Calculated properties

Calculations on crocoite (CrPbO$_{4}$) with rev-vdW-DF2 yield a length of lattice vector a of 6.825 Å, a lattice parameter b of 7.463 Å, a c of 8.751 Å and a lattice angle β of 127.22 deg. Experimentally, it has b = 7.434 Å (290 K, time-of-flight neutron powder diffraction, on the paper's own axes).

With DFT-r2SCAN, we obtain for inverse Heusler CoFe$_{2}$Si (F-43m) a length of lattice vector a of 5.562 Å. In experiments on CoFe2Si (F-43m), a = 5.64 Å (polycrystal, 295 K, powder X-ray diffraction).